Calculated properties

triclinic S7Ta2TeW2 [No. 1], neutral sulfur vacancy (V_{S}) (site 6 of 7), 24-atom supercell; r²SCAN+D3(BJ); N(E) within ~0.4 eV of EF 0.321 states/eV per atom
C14 Cr2Ti [No. 194], silicon incorporated on the chromium sublattice (Si_{Cr}) (6-fold site), site fraction 1/24; r2SCAN; N(E) within ~0.4 eV of EF 0.735 states/eV per atom
monoclinic HfPd4Pt3 [No. 12], manganese incorporated on the hafnium sublattice (Mn_{Hf}), site fraction 1/4; HSE06; N(E) within ~0.4 eV of EF 0.576 states/eV per atom; near-EF spin polarization -11.94 %; net μ_spin per cell 6.605 μ_B; maximum spin magnetic moment on a single atom 4.452 μ_B
orthorhombic AuLa2Pd3Sb4 [No. 21], lead incorporated on the antimony sublattice (Pb_{Sb}) (site 2 of 3), site fraction 1/12; r2SCAN; N(E) within ~0.4 eV of EF 0.369 states/eV per atom
cubic AlCo2Fe [No. 225]; LDA; N(E) within ~0.4 eV of EF 0.676 states/eV per atom; near-EF spin polarization -33.44 %; maximum spin magnetic moment on a single atom 2.620 μ_B; vs observed: CoFe0.5Al0.5 (Pm-3m): ordered moment = 2.68 μB (film, 10 nm, for Fe, 300 K, XMCD sum rules)
trigonal AlAs3In5N3 [No. 157]; PBEsol; N(E) within ~0.4 eV of EF 0.245 states/eV per atom
monoclinic MgRh2Zn3 [No. 11]; r2SCAN; N(E) within ~0.4 eV of EF 0.366 states/eV per atom
MgLa4N [P-1], O substituting for N, 1 in 6; HSE06; N(E) within ~0.4 eV of EF 0.820 states/eV per atom
hexagonal Al9BaPd2 [No. 191], neutral aluminum-on-palladium antisite defect (Al_{Pd}), 24-atom supercell; MS2; N(E) within ~0.4 eV of EF 0.400 states/eV per atom
tetragonal CoFe [No. 99], neutral cobalt vacancy (V_{Co}) (site 3 of 4), 32-atom supercell; PBEsol; N(E) within ~0.4 eV of EF 0.804 states/eV per atom; near-EF spin polarization -51.09 %; net μ_spin per cell 68.24 μ_B; maximum spin magnetic moment on a single atom 2.782 μ_B
orthorhombic Al5Co6Ta [No. 65], neutral aluminum vacancy (V_{Al}) (site 3 of 3), 36-atom supercell; r2SCAN (remark: doubtful); N(E) within ~0.4 eV of EF 0.398 states/eV per atom; near-EF spin polarization 35.09 %; net μ_spin per cell 4.694 μ_B; maximum spin magnetic moment on a single atom 0.904 μ_B
A15 Nb3Ge [Pm-3n], Ir substituting for Ge, 6.25% Ir; PBEsol; N(E) within ~0.4 eV of EF 0.996 states/eV per atom
HfZr4MoN6 [P3m1], O substituting for N (site 4 of 6), 1 in 24; LDA; N(E) within ~0.4 eV of EF 0.423 states/eV per atom
γ-pentaniobium trisilicide, hafnium incorporated on the niobium sublattice (Hf_{Nb}) (8-fold site), x_Hf = 10%; r²SCAN+SOC; N(E) within ~0.4 eV of EF 0.692 states/eV per atom
cubic CoRh7 [No. 225], iron incorporated on the cobalt sublattice (Fe_{Co}), site fraction 1/4; PBEsol (remark: not the ground state); N(E) within ~0.4 eV of EF 1.344 states/eV per atom; near-EF spin polarization 2.47 %; net μ_spin per cell 13.47 μ_B; maximum spin magnetic moment on a single atom 3.024 μ_B
trigonal Al3As2Ga5N6 [No. 156], neutral arsenic-on-gallium antisite defect (As_{Ga}) (site 5 of 5), 48-atom supercell; LDA; N(E) within ~0.4 eV of EF 0.091 states/eV per atom